First-principles data

As1 P1 Sn1 Zn1 [Cc], (221) face by r2SCAN+rVV10 -> specific surface energy 0.92 J/m2
La2Mn3CuGe4 [P-4m2] by DFT (r2SCAN) -> volumetric mass density 6.84 g/cm3, ΔE vs. competing phases 15 meV atom⁻¹, E$_{coh}$ per atom 4.32 eV atom⁻¹, Fermi-level density of states 0.53 per eV per atom
rock salt strontium telluride [Fm$\bar{3}$m] by hybrid DFT (HSE06) -> calculated VBM–CBM gap 2.49 eV; vs measured: smallest direct gap = 3.6 eV (optical spectroscopy)
CaCu$_2$Sn$_2$ intermetallic [C2/m] by DFT (r2SCAN) -> volumetric mass density 6.36 g/cm3, ΔE vs. competing phases -12 meV atom⁻¹, E$_{coh}$ per atom 3.62 eV atom⁻¹, Fermi-level density of states 0.34 per eV per atom